Computed values

Calculations on a neutral missing O atom (v_O) (site 2 of 8) in ordered MgGa0.5Al1.5O4 (space group Cm, #8) (28-atom host supercell) with r²SCAN+D3(BJ) yield a theoretical widest gap near the Fermi level of 2.515 eV and a theoretical gap between filled and empty levels of 1.325 eV.
Calculations on a neutral O vacancy (next to 1 Ti) in Pb2ZrTiO6 (space group I4mm) (30-atom cell) with HSE06 yield a theoretical widest gap near the Fermi level of 1.392 eV and a theoretical gap between filled and empty levels of 1.017 eV.
Calculations on ordered Hg0.5Zn0.5Se (space group P3m1, #156) with LDA (remark: doubtful: it includes the strain energy of another functional's geometry) yield an energy of formation of -0.4 eV/atom.
With PBEsol, we obtain for neutral Ga on the Al site (Ga_Al) (site 1 of 2) in Al5GaN6 (space group P31m, #157) (36-atom host supercell) a mean outward shift of the defect site's first shell of neighbours of 0.045 Å and a largest shift of a host atom of 0.054 Å.
Calculations on a thin (100)-oriented layer of Pd2InSb (~8 Å thick, indexed on the ordered crystal's axes) with WC yield a work function of 4.5 eV.
When SiO2 (amorphous) is measured, the ionisation energy is 9.4 eV. Calculations on a (001)-oriented α-cristobalite silica surface (8.6 Å slab) with HSE06 yield an ionization energy of 9.2 eV.
Calculations on a neutral Sn-on-Ge antisite (site 6 of 6) in SnGe6Si3 (space group R3m) (30-atom cell) with r2SCAN yield a mean outward shift of the defect site's first shell of neighbours of 0.131 Å and a largest shift of a host atom of 0.171 Å.
Calculations on TaNb2Co8Al (space group Cm, #8) with PBE yield a density of 9.732 g/cm³, a mean distance to the nearest neighbour of 2.481 Å, a lattice constant a of 8.817 Å, a lattice constant b of 5.334 Å, a lattice constant c of 6.799 Å and a β of the conventional cell of 112.6 °.
Calculations on a two-dimensional (2D) nanosheet of BiVC2 with LDA (remark: doubtful) yield an ionization energy of 6.2 eV.
Experimentally, TaS2 (P63/mmc) has a work function of 5.6 eV. With LDA+SOC, we obtain for a two-dimensional (2D) nanosheet of TaS2 (tantalum disulfide) (space group R-3m, #166) (3 layers thick) a work function of 5.4 eV.
Calculations on PbSnI4 (space group P2/m, #10) with LDA yield a hole mass (harmonic mean over directions) of 0.661 m_e.
Calculations on Ta substituting for Sc in ScFe2 (space group Fd-3m) (1 in 8) with rev-vdW-DF2 (remark: doubtful: it includes the strain energy of another functional's geometry) yield a substitution energy of 0.3 eV.
With PBEsol, we obtain for Be substituting for B in InBNSb (space group P3m1) (1 in 9) a density of states within about 0.4 eV of the Fermi level of 0.143 states/eV per atom.
Calculations on ZrTa5C6 (space group P-3m1, #164) with PBE yield a density of states within about 0.4 eV of the Fermi level of 0.299 states/eV per atom.
With PBEsol, we obtain for the (010) surface of InAlB2Sb4 (space group Cm) (4.0 Å film) an ionization energy of 5.1 eV.
Calculations on MgAg6Zn (space group P4/mmm) with LDA yield a density of states within about 0.4 eV of the Fermi level of 0.280 states/eV per atom.
Calculations on a (10-10)-oriented Hf3CN2 surface (space group P-3m1, #164) (11.0 Å slab) with LDA yield a density of states within about 0.2 eV of the Fermi level of 0.273 states/eV per atom.
Calculations on a (110)-oriented B3 magnesium telluride surface (4.6 Å slab) with HSE06@PBE yield an electron affinity of 2.8 eV.
Calculations on L21 NbRu2Al with r2SCAN yield a density of states within about 0.2 eV of the Fermi level of 0.039 states/eV per atom.
With PBE, we obtain for TaWGeSi3 (space group Amm2, #38) (remark: doubtful: it includes the strain energy of another functional's geometry) an energy of formation of -0.3 eV/atom.
Calculations on WMo2Si6 (space group C222, #21) with LDA yield an energy of formation of -0.5 eV/atom.
With MACE-MPA-0 (machine-learned potential), we obtain for DyLaRu6B4 (space group P6/mmm) a volume of 14 Å³/atom.
Experiment gives undoped GaTe (C2/m) a band gap of 1.8 eV (0 K). With PBE+D3(BJ), we obtain for a neutral missing Ga atom (v_Ga) (site 1 of 3) in monoclinic gallium telluride (space group C2/m, #12) (36-atom host supercell) a theoretical widest gap near the Fermi level of 0.219 eV and a theoretical gap between filled and empty levels of 0.000 eV.
With r2SCAN, we obtain for a (010)-oriented Cd2HgSeTe2 surface (space group Imm2, #44) (6.9 Å slab) an ionization energy of 5.4 eV.